First-principles data

formula	symmetry	case	functional	remark	result	experiment
ordered Rb₀.₅K₀.₅Cl	P4/mmm	-	GW (G₀W₀@PBE)	-	calculated VBM–CBM gap 7.67 eV	-
InGa2ScN4	P-42m	+2% uniaxial strain along [100]	DFT (PBEsol)	-	V/N 13.1 Å3/atom	-
ordered Ba₀.₅Ca₀.₅Si₂	P3̄m1	-	DFT (PBE)	-	density ρ 3.429 g/cc; avg. NN distance rNN 2.671 Å; unit cell dimension a 3.990 Å; cell length c 10.18 Å; average nearest-neighbor distance at the 6-coordinate Ca site 3.052 Å	-
AgCu₂Sn	F4̄3m	-	r2SCAN+rVV10	-	electronic DOS in a window of about ±0.2 eV centered on the Fermi energy 0.204 states/eV per atom; Fermi-surface average of vF 13.14 10⁵ m/s	-
ordered Ge₀.₅Si₀.₅O₂	Cmmm	+2% biaxial strain parallel to (001)	DFT (PBEsol)	-	lowest zone-centre optic mode frequency (negative when imaginary) 182.0 cm^-1	-
cubic La₂MnCoO₆	-	-	PET-OMat-S (machine-learned potential)	-	shear modulus (VRH average) 60.16 GPa; aggregate Young's modulus Y (VRH) 162.1 GPa; c11 242.8 GPa; c12 143.3 GPa; c44 68.32 GPa; ν_VRH 0.347	-
K3Cl2Br	P-3m1	-2% biaxial strain in the (0001) plane	DFT (PBE)	-	me* 0.39 m0	-
ordered Hf₀.₂₅Zr₀.₇₅S₂	Pm	-	MACE-MPA-0 (machine-learned potential)	without LO-TO splitting	highest phonon wavenumber at q = 0 (without LO–TO splitting) 329 cm^-1	-
LaBiAl₂O₆	P3̄m1	-	DFT (PBE)	without LO-TO splitting	highest phonon wavenumber at q = 0 (without LO–TO splitting) 840 cm^-1	-
h-boron nitride	P6₃/mmc	+3% biaxial strain parallel to (0001), zero out-of-plane strain	rev-vdW-DF2	-	strain energy per atom 49.88 meV atom⁻¹; average in-plane normal stress (+ tensile, − compressive) 27.80 GPa	-
Li₆CSe	P6̄m2	lattice parameters set to Li₆CS values	SCAN	-	electronic DOS in a window of about ±0.2 eV centered on the Fermi energy 0.089 states/eV per atom	-
diamond (carbon)	-	-	DFT (PBEsol)	-	unit cell dimension a 3.557 Å; density ρ 3.546 g/cc; avg. NN distance rNN 1.540 Å; d_min(C–first shell) 1.540 Å; longest C bond length in the first coordination shell 1.540 Å	a = 3.57 Å (diamond, natural diamond), density = 3.515 g/cm³ (diamond, 293 K)
PtSn4	Ccce	-3% uniaxial strain along [001]	PET-MAD-S 1.6 (machine-learned potential)	-	strain energy per atom 5.837 meV atom⁻¹; σ (uniaxial, tension positive) -2.521 GPa	-
MoSSe	P3̄m1	-	optB88-vdW	-	calculated VBM–CBM gap 0.00 eV	MoSSe (P3m1): optical gap = 1.68 eV (film, 1 layer, photoluminescence)
CuGaW₂O₈	P2	-3% biaxial strain parallel to (001)	DFT (PBEsol)	-	strain energy per atom 17.59 meV atom⁻¹; average in-plane normal stress (+ tensile, − compressive) -9.332 GPa	-
hexagonal lanthanum(III) oxide	P3̄m1	-1% [0001] uniaxial strain	DFT (PBE)	-	strain energy per atom 0.535 meV atom⁻¹; σ (uniaxial, tension positive) -0.903 GPa	-
Ba3Mg2Zr3Sb10	Amm2	-	PET-MAD-S 1.6 (machine-learned potential)	without LO-TO splitting	highest phonon wavenumber at q = 0 (without LO–TO splitting) 259 cm^-1	-
WHfV₂O₈	Cmmm	spin-restricted	DFT (LDA)	-	unit cell dimension a 6.564 Å; unit-cell edge length b 6.598 Å; cell length c 5.810 Å; density ρ 7.815 g/cc; avg. NN distance rNN 1.934 Å	-
Ti₃SiO₈	P2/m	-2.4% biaxial strain parallel to (001)	GFN1-xTB (tight binding)	-	V/N 8.7 Å3/atom	-
CaCrTaO₅	C2/c	-	PBE+U	-	net magnetization 0.00 μB/atom	-
ordered ZnS₀.₆Se₀.₄	R3m	at a pressure of 3 GPa	PBEsol+D3(BJ)	-	me* 0.16 m0	-
SnGeSeTe	P4mm	-	DFT (PBEsol)	-	V/N 26.9 Å3/atom	-
lead dichloride	-	two-dimensional structure	PW91	-	ionization potential (IP) 7.49 eV	-
cubic BaZrO3	Pm-3m	-	DFT (PBE)	without LO-TO splitting	highest phonon wavenumber at q = 0 (without LO–TO splitting) 475 cm^-1	highest zone-centre phonon = 516 cm⁻¹ (cubic perovskite, single crystal, infrared reflectivity with Kramers-Kronig analysis)
titanium(IV) oxide	P3₁21	-	GFN1-xTB (tight binding)	-	K0 59 GPa	TiO2 (rutile, P42/mnm): bulk modulus = 222 GPa (298 K)
NbGe2	I4/mmm	-	SevenNet-l3i5 (machine-learned potential)	-	V/N 16.7 Å3/atom	-
BiSbTe₃	-	two-dimensional structure	HSE06@PBE	-	calculated min. direct gap 1.387 eV	-
CuBiTe₂	P4̄m2	-	SevenNet-0 (machine-learned potential)	-	lowest zone-centre optic mode frequency (negative when imaginary) 30.38 cm^-1	-
potassium tetrafluoropalladate(II)	I4/mmm	-3% biaxial strain parallel to (001)	PET-OMat-S (machine-learned potential)	-	V/N 17.1 Å3/atom	-
La₂CoHfO₆	P4/mmm	-	MACE-MPA-0 (machine-learned potential)	without LO-TO splitting	highest phonon wavenumber at q = 0 (without LO–TO splitting) 680 cm^-1	-
reidite (zirconium(IV) silicate)	-	+1% biaxial strain parallel to (100)	rigid-ion Morse (force field)	-	V/N 10.1 Å3/atom	unstrained ZrSiO4 (I41/a): volume = 10.09 Å³/atom (diffraction)
PbCdTe₂	C2/m	-1.5% biaxial strain parallel to (001), zero out-of-plane strain	MACE-MPA-0 (machine-learned potential)	-	strain energy per atom 4.450 meV atom⁻¹; average in-plane normal stress (+ tensile, − compressive) -1.550 GPa	-